DFT results

When Na2GeTeO6 [R3] is calculated with r2SCAN+rVV10, the formation energy per atom is -1.7 eV atom⁻¹.
We ran r2SCAN meta-GGA on YFe3Co2 [P6/mmm] and found that its formation energy per atom is -0.1 eV atom⁻¹.
When MoIr2 [Immm] is calculated with r2SCAN meta-GGA, the formation energy per atom is -0.2 eV atom⁻¹.
We ran r2SCAN+U on Li2Fe2MoO5 [P1] and found that its formation energy per atom is -1.9 eV atom⁻¹.
When Cu2PtCl4F2 [C2/m] is calculated with r2SCAN+rVV10, the formation energy per atom is -1.0 eV atom⁻¹.
We ran PBE+U on CoMnO(AsO4) [C2/c] and found that its formation energy per atom is -1.6 eV atom⁻¹.
We ran r2SCAN+U on Ba6Cr5SiO16 [R3] and found that its formation energy per atom is -2.8 eV atom⁻¹.
We ran r2SCAN+rVV10 on K2CoO2 [Pnma] and found that its formation energy per atom is -1.3 eV atom⁻¹.
We ran r2SCAN meta-GGA on VW2Mo [Fm-3m] and found that its formation energy per atom is -0.1 eV atom⁻¹.
When Hf3Os5Ga2 [R-3m] is calculated with r2SCAN meta-GGA, the formation energy per atom is -0.4 eV atom⁻¹.
We ran r2SCAN+rVV10 on NaOsTeO6 [P2/c] and found that its formation energy per atom is -1.3 eV atom⁻¹.
When BiMn7O12 [Im-3] is calculated with r2SCAN meta-GGA, the formation energy per atom is -2.0 eV atom⁻¹.
We ran r2SCAN+rVV10 on RbGeCl3 [R3c] and found that its formation energy per atom is -1.5 eV atom⁻¹.
We ran r2SCAN+rVV10 on CuSb2Xe4F20 [I-4] and found that its formation energy per atom is -1.6 eV atom⁻¹.
When SrBeScF7 [P21/m] is calculated with r2SCAN meta-GGA, the formation energy per atom is -4.0 eV atom⁻¹.
When Ti4MoSi2B [Fmmm] is calculated with r2SCAN meta-GGA, the formation energy per atom is -0.7 eV atom⁻¹.
When KCd4P3 [Cmcm] is calculated with r2SCAN meta-GGA, the formation energy per atom is -0.3 eV atom⁻¹.
We ran r2SCAN meta-GGA on CdAl2GeN4 [Cmc21] and found that its formation energy per atom is -0.8 eV atom⁻¹.
When ThCoGe [Pnma] is calculated with r2SCAN meta-GGA, the formation energy per atom is -0.6 eV atom⁻¹.
When KFeO2 [Cmcm] is calculated with r2SCAN+U, the formation energy per atom is -1.8 eV atom⁻¹. Measurements on KFeO2 (Pbca) find a formation enthalpy of -1.79 eV/atom (298 K, thermochemical tables).
We ran r2SCAN meta-GGA on MgCoGa2 [C2/m] and found that its formation energy per atom is 0.0 eV atom⁻¹.
When MnCoH3 [Pm-3m] is calculated with r2SCAN meta-GGA, the formation energy per atom is 0.0 eV atom⁻¹.
When Lu2CdTiO6 [R3] is calculated with r2SCAN meta-GGA, the formation energy per atom is -3.1 eV atom⁻¹.
We ran r2SCAN meta-GGA on RbBiF6 [R-3] and found that its formation energy per atom is -2.4 eV atom⁻¹.